First-principles data

| Crystal | Symmetry | Case | measured | Method | Atomic volume [A^3/atom] |
|---|---|---|---|---|---|
| Sc$_3$HfTa$_2$P$_6$ | C2/m, monoclinic | - | - | DFT-r2SCAN | 17 |
| Ni$_3$SeO$_5$ | R3, rhombohedral | - | - | rVV10 | 13 |
| famatinite Cu$_3$SbS$_4$ | - | +2% strain applied along the [100] axis | unstrained Cu3SbS4 (I-42m): volume = 19.55 Å³/atom (diffraction) | AM05 | 19 |
| MnCo2Sn4 | R-3m | - | - | MACE-MPA-0 (machine-learned potential) | 18 |
| PdZn$_3$ | P6$_3$/mmc, hexagonal | - | - | OFR2 | 14 |
| W2IrAg | Pmmm | - | - | DFT-PBEsol | 15 |
| ZrRh$_2$Cu | P4/mmm, tetragonal | - | - | DFT-PBEsol | 14 |
| CdSnPSb | I212121 | - | - | DFT-PBEsol | 29 |
| Ag$_2$AlGaS$_4$ | I$\bar{4}$, tetragonal | - | - | r2SCAN+rVV10 | 21 |
| RbLiI$_2$O$_6$ | Pm, monoclinic | - | - | DFT-PBEsol | 19 |
| rocksalt zirconium nitride | - | +1.2% strain applied along the [001] axis | unstrained ZrN (Fm-3m): volume = 11.99 Å³/atom (diffraction) | DFT (LDA) | 12 |
| VMoO$_5$ (vanadyl molybdate) | P4/n, tetragonal | - | volume = 13.30 Å³/atom (diffraction) | HSE06+D3(BJ) | 13 |
| Pt$_2$AuHg$_3$ | P4/mmm, tetragonal | 3 GPa | - | CHGNet 0.3.0 (machine-learned potential) | 19 |
| KZnP | P6$_3$/mmc, hexagonal | - | volume = 24.48 Å³/atom (diffraction) | SCAN | 24 |
| ordered ZnS$_{0.5}$Te$_{0.5}$ | R3m, rhombohedral | - | - | DFT-r2SCAN | 24 |
| tetragonal CsCdTlF4 | #107 | - | - | PET-MAD-S 1.6 (machine-learned potential) | 20 |
| NbNiAs | P$\bar{6}$2m, hexagonal | - | - | DFT-PBEsol | 14 |
| Zn$_2$SnSiN$_4$ | I$\bar{4}$, tetragonal | -1% biaxial strain parallel to (001) | - | DFT-PBEsol | 12 |
| HfPt6Si4 | P-6m2 | - | - | PET-OMat-S (machine-learned potential) | 16 |
| KGaC | P6$_3$/mmc, hexagonal | - | - | DFT-r2SCAN | 18 |
| SnPS$_3$ | R$\bar{3}$, rhombohedral | -1% strain applied along the [11$\bar{2}$0] axis | unstrained SnPS3 (P21/c): volume = 22.66 Å³/atom (diffraction) | r2SCAN+rVV10 | 24 |
| HfTiNbC3 | I4mm | - | - | DFT-PBEsol | 11 |
| SrRh$_2$SiAs | I4mm, tetragonal | - | - | DFT (LDA) | 18 |
| AlN (aluminum nitride) | F$\bar{4}$3m, cubic | +2% biaxial strain parallel to (001) | unstrained AlN (P63mc): volume = 10.43 Å³/atom (diffraction) | DFT-r2SCAN | 11 |